DFT results

compound & symmetry & case & method & remark & result & lab value \\
\hline
Ru$_{4}$IrPtNi$_{2}$Al$_{8}$ & Fmm2 & - & PET-OMat-S (machine-learned potential) & - & formation energy from the elements -0.78 eV atom⁻¹ & - \\
AgCuAl$_{3}$ & I4mm & - & r²SCAN & - & density of states N(E) averaged over approximately E$_{F}$ ± 0.2 eV 0.321 states/eV per atom & - \\
BaInAlTe$_{4}$ & P4/nbm & - & GGA-PBEsol & - & second-order elastic constant C$_{13}$ 13.19 GPa; second-order elastic constant C$_{33}$ 53.08 GPa; second-order elastic constant C$_{44}$ 11.39 GPa; Hill-averaged Poisson ratio 0.270; polycrystalline longitudinal sound velocity 2.756 km/s; speed of sound (shear waves, polycrystal) 1.548 km/s & - \\
Ca$_{2}$Pd$_{6}$Sb$_{3}$ & P31m & indium replacing antimony (InSb), substituted fraction x = 1/9 & r²SCAN & - & substitutional energy 0.72 eV & - \\
Sc$_{4}$HfTiO$_{10}$ & Cm & cadmium replacing scandium (CdSc) (site 1 of 4), substituted fraction x = 1/12 & r²SCAN & - & net spin magnetization integrated over the cell 1 Bohr magnetons; largest atomic spin magnetic moment 0.485 Bohr magnetons & - \\
Zr2V3Pt & P63/mmc & neutral Pt-on-Zr antisite, 36-atom cell, from the pure elements & BEEF-vdW & doubtful: it includes the strain energy of another functional's geometry & ΔE$_{f}$ -0.08 eV & - \\
TaCuZn2 & P4mm & (110) surface, 5.9 Å film & HSE & - & calculated energy gap 0.00 eV & - \\
Ca$_{3}$Ir$_{2}$Zn$_{3}$ & Cmcm & (001) face, 7.4 Å slab & GGA-PBEsol & - & workfunction 3.95 eV & - \\
Pd$_{6}$AuSn & P$\bar{6}$m2 & - & r²SCAN & - & formation energy from the elements -0.29 eV atom⁻¹ & - \\
K5CoSeO2 & P4/mmm & As substituting for Se, 1 in 4 & GGA-PBEsol & - & net spin magnetization integrated over the cell 9 Bohr magnetons; largest atomic spin magnetic moment 1.778 Bohr magnetons & - \\
Pd12TeSeS2 & Imm2 & - & SOGGA & doubtful: it includes the strain energy of another functional's geometry & mixing enthalpy with respect to Amm2 Pd$_{6}$SeS and Amm2 Pd$_{6}$TeS -1.846 meV per atom & - \\
Be12Pd & I4/mmm & - & HSEsol & - & density of states N(E) averaged over approximately E$_{F}$ ± 0.4 eV 0.127 states/eV per atom & - \\
TaSe$_{2}$ (tantalum diselenide) & P$\bar{6}$m2 & vanadium replacing tantalum (site 1 of 3), substituted fraction x = 1/12 & HSE06+D3(BJ) & doubtful: the cells may be in different spin or electronic states, so their differences needn't come from the stated change & density of states N(E) averaged over approximately E$_{F}$ ± 0.4 eV 0.203 states/eV per atom; spin polarisation of the electronic states near the Fermi level -51.07 %; net spin magnetization integrated over the cell 11.2 Bohr magnetons & - \\
RhNiZn$_{2}$ & Fm$\bar{3}$m & - & HSE & doubtful: it includes the strain energy of another functional's geometry & formation energy from the elements -0.44 eV atom⁻¹ & - \\
Ti4Nb3Pt2 & P-3m1 & - & HSE & doubtful: it includes the strain energy of another functional's geometry & formation energy from the elements -0.55 eV atom⁻¹ & - \\
CuBS2 & I-42d & Zn substituting for Cu, 1 in 10 & optPBE-vdW & - & calculated widest DOS gap near the Fermi level E$_{F}$ 1.747 eV; calculated ε(lowest unoccupied) − ε(highest occupied) 0.000 eV & CuBS2 (I-42d): optical gap = 3.61 eV (at an unstated temperature, by diffuse reflectance, on a powder) \\
La$_{2}$Sc$_{2}$Ge$_{2}$N & I4/mmm & - & BEEF-vdW & doubtful: the average over energy may be far from the value at the Fermi level itself, and can even change the other way & density of states N(E) averaged over approximately E$_{F}$ ± 0.4 eV 0.689 states/eV per atom & - \\
WRuO$_{4}$ & Cmmm & neutral ruthenium-on-tungsten antisite (RuW), supercell of 24 atoms & r²SCAN & - & density of states N(E) averaged over approximately E$_{F}$ ± 0.4 eV 0.451 states/eV per atom & - \\
VTlF$_{2}$ & - & (11$\bar{2}$0) slab, approximately 10 Å thick, indexed in the ordered unit cell, with Al on the outermost Tl sites & r²SCAN & - & workfunction 3.13 eV & - \\
Mg$_{3}$S$_{2}$Se & Cc & (010) face, 6.1 Å slab & HISS & - & calculated energy gap 4.18 eV & - \\
YTi$_{2}$Ga$_{2}$ & I4/mmm & (100) face, 4.0 Å slab & r²SCAN & - & workfunction 3.79 eV & - \\
Mg2FeGa3 & Cmcm & - & GGA-PBEsol & - & compression modulus 84 GPa & - \\
MgCd$_{2}$ZnTeS$_{3}$ & Cm & - & SCAN+rVV10 & - & directionally averaged hole effective mass (harmonic mean) 0.379 mₑ; mixing enthalpy with respect to P$\bar{4}$2m MgCd$_{2}$ZnTe$_{4}$ and P$\bar{4}$2m MgCd$_{2}$ZnS$_{4}$ 37.72 meV per atom & - \\
Ta$_{2}$NbSi$_{3}$C$_{6}$ & P3m1 & - & LDA & - & density of states N(E) averaged over approximately E$_{F}$ ± 0.4 eV 0.230 states/eV per atom & - \\